Mn3Al2Si3O12 (space group Ia-3d) / rVV10 / isotropic shear modulus 81.7 GPa / tensile modulus (isotropic) 210 GPa / Poisson's ratio of a randomly oriented polycrystal 0.284 / elastic stiffness constant C11 277 GPa / elastic stiffness constant C12 105 GPa / elastic stiffness constant C13 105 GPa; vs experiment: shear modulus = 93.35 GPa (garnet, single crystal, 298 K, Hill average of single-crystal constants, resonance), Poisson's ratio = 0.274 (garnet, 298 K, Hill average from single-crystal constants, resonance), C11 = 309.5 GPa (spessartite, garnet, single crystal, 298 K, 95 mol% spessartite), C12 = 113.5 GPa (spessartite, garnet, single crystal, 298 K, 95 mol% spessartite)
magnesite (MgCO3) (space group R-3c) / vdW-DF-cx / isotropic shear modulus 66.6 GPa / tensile modulus (isotropic) 166 GPa / Poisson's ratio of a randomly oriented polycrystal 0.244 / elastic stiffness constant C11 249 GPa / elastic stiffness constant C12 69.7 GPa / elastic stiffness constant C13 55.3 GPa; vs experiment: shear modulus = 68 GPa (Voigt-Reuss-Hill average of ultrasonic constants), Young's modulus = 169.7 GPa (magnesite), Poisson's ratio = 0.247 (magnesite), C11 = 259 GPa (magnesite, 298 K), C12 = 82.9 GPa (Brillouin spectroscopy), C13 = 59.6 GPa (Brillouin spectroscopy)
α-MoSi2 / DFT (PBE) / isotropic shear modulus 180 GPa / tensile modulus (isotropic) 418 GPa / Poisson's ratio of a randomly oriented polycrystal 0.161 / elastic stiffness constant C11 394 GPa / elastic stiffness constant C12 112 GPa / elastic stiffness constant C13 88.5 GPa; vs experiment: shear modulus = 164.8 GPa (tetragonal, sample density 5.991 g/cm3, about 96% dense), Young's modulus = 440 GPa (at room temperature), Poisson's ratio = 0.165 (tetragonal), C11 = 417 GPa, C12 = 104.2 GPa, C13 = 83.8 GPa
gamma-Sn3N4 / optB88-vdW / isotropic shear modulus 94.7 GPa / tensile modulus (isotropic) 238 GPa / Poisson's ratio of a randomly oriented polycrystal 0.255 / elastic stiffness constant C11 245 GPa / elastic stiffness constant C12 120 GPa / elastic stiffness constant C13 120 GPa; vs experiment: shear modulus = 64 GPa (γ, spinel, nanoindentation)
apatite Ca5P3O12F / MS2 / isotropic shear modulus 44.2 GPa / tensile modulus (isotropic) 114 GPa / Poisson's ratio of a randomly oriented polycrystal 0.292 / elastic stiffness constant C11 149 GPa / elastic stiffness constant C12 46.2 GPa / elastic stiffness constant C13 64.9 GPa; vs experiment: shear modulus = 46.4 GPa (fluorapatite, mineral, ultrasonic), Young's modulus = 120 GPa (fluorapatite, mineral, ultrasonic), Poisson's ratio = 0.27 (fluorapatite, isotropic polycrystal average), C11 = 143.4 GPa (fluorapatite, sonic velocity), C12 = 45 GPa (apatite), C13 = 57.5 GPa (fluorapatite, sonic velocity)
orthorhombic ZrCaO3 / r2SCAN+rVV10 / isotropic shear modulus 94.3 GPa / tensile modulus (isotropic) 238 GPa / Poisson's ratio of a randomly oriented polycrystal 0.262 / elastic stiffness constant C11 317 GPa / elastic stiffness constant C12 93.4 GPa / elastic stiffness constant C13 122 GPa; vs experiment: Young's modulus = 180 GPa (ceramic)
TiP-type MoC / PBE+D3 / isotropic shear modulus 143 GPa / tensile modulus (isotropic) 378 GPa / Poisson's ratio of a randomly oriented polycrystal 0.320 / elastic stiffness constant C11 524 GPa / elastic stiffness constant C12 170 GPa / elastic stiffness constant C13 330 GPa; vs experiment: MoC (hexagonal): Poisson's ratio = 0.204
orthorhombic CsSCN (space group #62) / revPBE+D3 / isotropic shear modulus 3.43 GPa / tensile modulus (isotropic) 9.27 GPa / Poisson's ratio of a randomly oriented polycrystal 0.352 / elastic stiffness constant C11 16.6 GPa / elastic stiffness constant C12 4.8 GPa / elastic stiffness constant C13 12.3 GPa
rock-salt SnTe (space group Fm-3m) / revPBE / isotropic shear modulus 26.4 GPa / tensile modulus (isotropic) 64.0 GPa / Poisson's ratio of a randomly oriented polycrystal 0.214 / elastic stiffness constant C11 105 GPa / elastic stiffness constant C12 3.3 GPa / elastic stiffness constant C13 3.3 GPa; vs experiment: shear modulus = 19.7 GPa (ultrasonic pulse echo), Young's modulus = 51.2 GPa (ultrasonic pulse echo), Poisson's ratio = 0.267 (isotropic average of measured elastic constants), C11 = 109.3 GPa (298 K), C12 = 2.1 GPa (cubic, 293 K)
Al2ZnO4 spinel / optB86b-vdW / isotropic shear modulus 103 GPa / tensile modulus (isotropic) 263 GPa / Poisson's ratio of a randomly oriented polycrystal 0.278 / elastic stiffness constant C11 285 GPa / elastic stiffness constant C12 154 GPa / elastic stiffness constant C13 154 GPa; vs experiment: shear modulus = 95.1 GPa (gahnite, Voigt-Reuss-Hill average, Brillouin scattering), Young's modulus = 230 GPa (ceramic), C11 = 295 GPa (spinel, single crystal, 298 K, Brillouin scattering), C12 = 163 GPa (spinel, single crystal, 298 K, Brillouin scattering)
galenobismutite (Bi2PbS4) / rev-vdW-DF2 / isotropic shear modulus 26.3 GPa / tensile modulus (isotropic) 67.4 GPa / Poisson's ratio of a randomly oriented polycrystal 0.282 / elastic stiffness constant C11 75.3 GPa / elastic stiffness constant C12 34.8 GPa / elastic stiffness constant C13 29.6 GPa
NaCl-type TbN / r2SCAN0 / isotropic shear modulus 135 GPa / tensile modulus (isotropic) 323 GPa / Poisson's ratio of a randomly oriented polycrystal 0.198 / elastic stiffness constant C11 360 GPa / elastic stiffness constant C12 87.2 GPa / elastic stiffness constant C13 87.2 GPa
chalcopyrite GaCuTe2 / revTPSS / isotropic shear modulus 25.3 GPa / tensile modulus (isotropic) 65.5 GPa / Poisson's ratio of a randomly oriented polycrystal 0.295 / elastic stiffness constant C11 75.0 GPa / elastic stiffness constant C12 42.7 GPa / elastic stiffness constant C13 42.3 GPa; vs experiment: Young's modulus = 60.4 GPa (chalcopyrite, ultrasound)
α-Cr2O3 / r2SCAN+D4 / isotropic shear modulus 119 GPa / tensile modulus (isotropic) 306 GPa / Poisson's ratio of a randomly oriented polycrystal 0.286 / elastic stiffness constant C11 370 GPa / elastic stiffness constant C12 155 GPa / elastic stiffness constant C13 184 GPa; vs experiment: shear modulus = 123.2 GPa (α-Al2O3 type (trigonal), single crystal, 293 K, Hill average, ultrasonic pulse), Young's modulus = 283 GPa (bulk oxide), Poisson's ratio = 0.266 (isotropic average of measured elastic constants), C11 = 374 GPa (single crystal), C12 = 148 GPa (eskolaite, 298 K), C13 = 175 GPa (single crystal)
rock-salt TiN / BLYP / isotropic shear modulus 173 GPa / tensile modulus (isotropic) 424 GPa / Poisson's ratio of a randomly oriented polycrystal 0.226 / elastic stiffness constant C11 517 GPa / elastic stiffness constant C12 128 GPa / elastic stiffness constant C13 128 GPa; vs experiment: shear modulus = 192 GPa (cubic), Young's modulus = 450 GPa (298 K), Poisson's ratio = 0.22 (ceramic), C11 = 625 GPa (cubic), C12 = 165 GPa (cubic)
triclinic NaSi3BO8 (space group #2) / rVV10 / isotropic shear modulus 47.6 GPa / tensile modulus (isotropic) 118 GPa / Poisson's ratio of a randomly oriented polycrystal 0.242 / elastic stiffness constant C11 213 GPa / elastic stiffness constant C12 16.3 GPa / elastic stiffness constant C13 50.5 GPa
hexagonal W5B21 (tungsten boride) (space group #176) / BEEF-vdW / isotropic shear modulus 243 GPa / tensile modulus (isotropic) 566 GPa / Poisson's ratio of a randomly oriented polycrystal 0.166
fluorite EuF2 / vdW-DF2 / isotropic shear modulus 28.3 GPa / tensile modulus (isotropic) 74.4 GPa / Poisson's ratio of a randomly oriented polycrystal 0.315 / elastic stiffness constant C11 108 GPa / elastic stiffness constant C12 46.6 GPa / elastic stiffness constant C13 46.6 GPa; vs experiment: shear modulus = 30.79 GPa (fluorite, single crystal, 300 K, Hill average of single-crystal constants, ultrasonic pulse), Poisson's ratio = 0.294 (fluorite, 300 K, Hill average, ultrasonic pulse), C11 = 121.6 GPa (fluorite, single crystal, 77 K, ultrasonic), C12 = 50.1 GPa (fluorite, single crystal, 77 K, ultrasonic)
cubic Bi4Si3O12 (space group #220) / BLYP / isotropic shear modulus 45.2 GPa / tensile modulus (isotropic) 102 GPa / Poisson's ratio of a randomly oriented polycrystal 0.132 / elastic stiffness constant C11 108 GPa / elastic stiffness constant C12 15.4 GPa / elastic stiffness constant C13 15.4 GPa
tetragonal Fe2As (iron arsenide) (space group #129) / revPBE+D3 / isotropic shear modulus 37.3 GPa / tensile modulus (isotropic) 104 GPa / Poisson's ratio of a randomly oriented polycrystal 0.397 / elastic stiffness constant C11 212 GPa / elastic stiffness constant C12 123 GPa / elastic stiffness constant C13 148 GPa
blue gold (In2Au) / r2SCANh / isotropic shear modulus 22.2 GPa / tensile modulus (isotropic) 60.3 GPa / Poisson's ratio of a randomly oriented polycrystal 0.356 / elastic stiffness constant C11 94.4 GPa / elastic stiffness constant C12 57.4 GPa / elastic stiffness constant C13 57.4 GPa
alpha-Ti2O3 / optB86b-vdW / isotropic shear modulus 88.8 GPa / tensile modulus (isotropic) 235 GPa / Poisson's ratio of a randomly oriented polycrystal 0.326 / elastic stiffness constant C11 345 GPa / elastic stiffness constant C12 170 GPa / elastic stiffness constant C13 171 GPa; vs experiment: shear modulus = 94.5 GPa, Poisson's ratio = 0.302 (α-Al2O3 type, 296 K, Hill average of single-crystal constants, ultrasonic pulse)
alpha-Gd / r2SCAN0 / isotropic shear modulus 29.0 GPa / tensile modulus (isotropic) 69.7 GPa / Poisson's ratio of a randomly oriented polycrystal 0.203 / elastic stiffness constant C11 91.5 GPa / elastic stiffness constant C12 23.8 GPa / elastic stiffness constant C13 12.6 GPa; vs experiment: shear modulus = 22.3 GPa (low reliability), Young's modulus = 56.19 GPa, Poisson's ratio = 0.259 (α (hcp)), C11 = 66.67 GPa (hexagonal, single crystal, 298 K), C12 = 25 GPa (α, hcp, single crystal, 298 K, adiabatic), C13 = 21.3 GPa (α, hcp, single crystal, 298 K, adiabatic)
hcp Tl / rev-vdW-DF2 / isotropic shear modulus 6.62 GPa / tensile modulus (isotropic) 18.6 GPa / Poisson's ratio of a randomly oriented polycrystal 0.401 / elastic stiffness constant C11 37.2 GPa / elastic stiffness constant C12 29.2 GPa / elastic stiffness constant C13 24.4 GPa; vs experiment: shear modulus = 2.8 GPa (hexagonal), Young's modulus = 7.89 GPa, Poisson's ratio = 0.454 (hcp), C11 = 41.9 GPa (α-Tl, hcp), C12 = 36.6 GPa (hexagonal, single crystal, 298 K), C13 = 29 GPa (hexagonal, single crystal, 298 K, adiabatic)